Calculated properties

Sb2SnTe4 [#166] | DFT-r2SCAN | volume 33.6 Å³ per atom [experimental value: volume 31.94 Å³/atom (diffraction)]
Cd30InRuTe24Se8 [Cmm2] | r²SCAN+rVV10 | volume 32.8 Å³ per atom
K2Mg6NaO12RbSn2 [#12] | r²SCAN+rVV10 | volume 11.6 Å³ per atom
O11S2Si6 [#5] | HSEsol | volume 16.2 Å³ per atom